## IrSi2 (Fm-3m, cubic)
r2SCAN results
cell parameter a: 5.679 angstrom
density: 9.006 g/cm3
mean nearest-neighbor separation: 2.459 angstrom
shortest Si–neighbor distance in the first coordination shell: 2.459 angstrom
maximum first-shell bond length around silicon: 2.459 angstrom

## PtTe (R-3m, rhombohedral)
PBE+D3(BJ) results
cell parameter a: 3.965 angstrom
lattice parameter c: 19.67 angstrom
density: 12.00 g/cm3
mean nearest-neighbor separation: 2.605 angstrom
shortest Te–neighbor distance in the first coordination shell: 2.605 angstrom
maximum first-shell bond length around tellurium: 2.605 angstrom
experiment: a = 3.953, c = 19.794 Å (single crystal, 200 K, single-crystal X-ray diffraction)

## HfTiSe4 (C2/m, monoclinic)
PBE+D3(BJ) results
cell parameter a: 13.46 angstrom
unit-cell parameter b: 3.604 angstrom
lattice parameter c: 6.244 angstrom
density: 6.702 g/cm3
mean nearest-neighbor separation: 2.583 angstrom
conventional unit cell angle β: 117.5 deg

## GaAl3P4 (Cm, monoclinic)
r2SCAN results
cell parameter a: 12.82 angstrom
unit-cell parameter b: 3.867 angstrom
lattice parameter c: 6.695 angstrom
density: 2.789 g/cm3
mean nearest-neighbor separation: 2.367 angstrom
conventional unit cell angle β: 100.0 deg

## beta-Si3N4, under 3 GPa pressure
PBEsol results
cell parameter a: 7.616 angstrom
lattice parameter c: 2.908 angstrom
density: 3.189 g/cm3
mean nearest-neighbor separation: 1.735 angstrom
shortest N–neighbor distance in the first coordination shell: 1.732 angstrom
maximum first-shell bond length around nitrogen: 1.740 angstrom
experiment: Si3N4 (β, P63/m) at ambient pressure: a = 7.595, c = 2.902 Å (X-ray diffraction), density = 3200 kg/m³

## AlB2N3 (Cmcm, orthorhombic)
rev-vdW-DF2 results
cell parameter a: 2.677 angstrom
unit-cell parameter b: 14.38 angstrom
lattice parameter c: 6.529 angstrom
density: 2.396 g/cm3
mean nearest-neighbor separation: 1.492 angstrom
shortest Al–neighbor distance in the first coordination shell: 1.723 angstrom

## Ho9Fe5Si8 (Immm)
PBE results
cell parameter a: 4.115 angstrom
unit-cell parameter b: 8.916 angstrom
lattice parameter c: 22.25 angstrom

## spinel CuV2S4, under 1.5 GPa pressure
PBEsol results
cell parameter a: 9.687 angstrom
density: 4.292 g/cm3
mean nearest-neighbor separation: 2.240 angstrom
shortest V–neighbor distance in the first coordination shell: 2.371 angstrom
maximum first-shell bond length around vanadium: 2.371 angstrom
relative volume change: -1.563 %
experiment: CuV2S4 (spinel, Fd-3m) at ambient pressure: a = 9.824 Å, density = 4.12 g/cm³ (X-ray density)

## GaVS4 (Cmmm, orthorhombic), under 10 GPa pressure
PBEsol results
cell parameter a: 7.681 angstrom
unit-cell parameter b: 7.927 angstrom
lattice parameter c: 3.324 angstrom
density: 4.085 g/cm3
mean nearest-neighbor separation: 2.268 angstrom
maximum first-shell bond length around gallium: 2.405 angstrom

## InGa (Aem2, orthorhombic)
r2SCAN results
cell parameter a: 9.714 angstrom
unit-cell parameter b: 4.925 angstrom
lattice parameter c: 8.043 angstrom
density: 6.371 g/cm3
mean nearest-neighbor separation: 2.685 angstrom

## TaW3Se5Te3 (Pm, monoclinic), under uniaxial strain of +1.5% in the [100] direction
PBE+D3(BJ) results
cell parameter a: 5.968 angstrom

## Rh2As (Fm-3m)
r2SCAN results
cell parameter a: 5.695 angstrom
density: 10.09 g/cm3
mean nearest-neighbor separation: 2.466 angstrom
experiment: a = 5.675 Å (α, anti-CaF2 type (C1))

## Sr2RuNbO6 (P4/mmm, tetragonal)
PBE results
cell parameter a: 4.032 angstrom
lattice parameter c: 7.976 angstrom
density: 5.958 g/cm3
mean nearest-neighbor separation: 2.137 angstrom
shortest Ru–neighbor distance in the first coordination shell: 2.016 angstrom
maximum first-shell bond length around ruthenium: 2.032 angstrom

## wurtzite AlAs, under uniaxial strain of -0.75% in the [1-100] direction
LDA results
cell parameter a: 3.962 angstrom
lattice parameter c: 6.555 angstrom
density: 3.778 g/cm3
mean nearest-neighbor separation: 2.435 angstrom
shortest Al–neighbor distance in the first coordination shell: 2.435 angstrom
maximum first-shell bond length around aluminum: 2.451 angstrom
experiment: unstrained AlAs (F-43m): density = 3.79 g/cm³ (298 K)

## SnSi11 (Cm, monoclinic), under uniaxial strain of -2.25% in the [001] direction
PBE results
cell parameter a: 17.25 angstrom
unit-cell parameter b: 3.937 angstrom
lattice parameter c: 7.698 angstrom
density: 2.787 g/cm3
mean nearest-neighbor separation: 2.363 angstrom
shortest Si–neighbor distance in the first coordination shell: 2.330 angstrom

## Ag3Zn3Sn2 (Pmm2, orthorhombic)
PBE results
cell parameter a: 4.495 angstrom
unit-cell parameter b: 5.963 angstrom
lattice parameter c: 5.817 angstrom
density: 8.064 g/cm3
mean nearest-neighbor separation: 2.834 angstrom
shortest Ag–neighbor distance in the first coordination shell: 2.747 angstrom

## TaSi2CGe2 (P3m1, trigonal), biaxial ε∥ = -1.5%, (0001) plane
PBE results
cell parameter a: 3.485 angstrom
lattice parameter c: 20.09 angstrom
density: 6.202 g/cm3
mean nearest-neighbor separation: 2.168 angstrom
shortest C–neighbor distance in the first coordination shell: 1.928 angstrom
maximum first-shell bond length around carbon: 2.082 angstrom

## HfW2TiO8 (P2/m, monoclinic), biaxial ε∥ = -1.2%, (001) plane
r2SCAN results
cell parameter a: 4.752 angstrom
unit-cell parameter b: 2.920 angstrom
lattice parameter c: 9.781 angstrom
density: 8.837 g/cm3
mean nearest-neighbor separation: 1.983 angstrom
shortest W–neighbor distance in the first coordination shell: 1.910 angstrom

## AuInI4 (C2/m, monoclinic), under 4 GPa pressure
PBE+D3(BJ) results
cell parameter a: 12.92 angstrom
unit-cell parameter b: 4.083 angstrom
lattice parameter c: 6.998 angstrom
density: 7.489 g/cm3
mean nearest-neighbor separation: 2.897 angstrom
shortest I–neighbor distance in the first coordination shell: 2.885 angstrom

## BaCdAsF (P4/nmm), +1% uniaxial strain along [001]
PBEsol results
cell parameter a: 4.367 angstrom
lattice parameter c: 9.505 angstrom
density: 6.295 g/cm3
mean nearest-neighbor separation: 2.700 angstrom
shortest Ba–neighbor distance in the first coordination shell: 2.633 angstrom
maximum first-shell bond length around barium: 2.633 angstrom
experiment: unstrained BaCdAsF (P4/nmm): a = 4.401 Å (powder)

## BaCeNCl3 (Ima2, orthorhombic), biaxial ε∥ = +1.2%, (001) plane
PBE results
cell parameter a: 6.297 angstrom
unit-cell parameter b: 6.919 angstrom
lattice parameter c: 14.70 angstrom
density: 4.125 g/cm3
mean nearest-neighbor separation: 2.684 angstrom
shortest N–neighbor distance in the first coordination shell: 2.122 angstrom

## CrMoB8 (C2/m, monoclinic), biaxial ε∥ = +1%, (010) plane
PBEsol results
cell parameter a: 7.499 angstrom
unit-cell parameter b: 2.876 angstrom
lattice parameter c: 7.474 angstrom
density: 4.883 g/cm3
mean nearest-neighbor separation: 1.842 angstrom
shortest Mo–neighbor distance in the first coordination shell: 2.185 angstrom

## Ga2BAs3 (P3m1)
PBEsol results
cell parameter a: 3.797 angstrom
lattice parameter c: 9.415 angstrom
density: 5.297 g/cm3
mean nearest-neighbor separation: 2.259 angstrom

## Mn2Te3O8 (C2/c)
PBE+U results
cell parameter a: 13.10 angstrom
unit-cell parameter b: 5.504 angstrom
lattice parameter c: 12.05 angstrom
conventional unit cell angle β: 97.80 deg
experiment: a = 12.896, b = 5.398, c = 11.907 Å (powder diffraction, on the paper's own axes)